Computed values

crystal; space group; system; lab value; theory; remark; result
La2NiPtO6; C2/m; Fe substituting for Ni, 1 in 4; -; DD-RSH-CAM; not the ground state; "calculated max. energy gap near E_F 2.685 eV; calculated occupied-unoccupied gap 0.000 eV; net spin magnetic moment per cell 10 μ_B; largest local magnetic moment (spin contribution) 4.133 μ_B"
rhombohedral potassium niobium oxide; R3m, rhombohedral; -; -; GAM; -; "calculated max. energy gap near E_F 2.349 eV; calculated occupied-unoccupied gap 2.349 eV"
WSSe; P6̄m2, hexagonal; Bi-on-Se substitution, 12.5% Bi-doped; WSSe (P3m1): optical gap 1.9 eV (film, 1 layer, 0 K, photoluminescence); rev-vdW-DF2; doubtful: the moment doesn't fit the electron count, so bands are partly filled on this k-mesh; "calculated max. energy gap near E_F 0.281 eV; calculated occupied-unoccupied gap 0.000 eV"
SrIn₂SnO₆; R3, rhombohedral; Ga-on-Sn substitution, 1 in every 4 substituted; -; M05-2X; doubtful; calculated max. energy gap near E_F 3.287 eV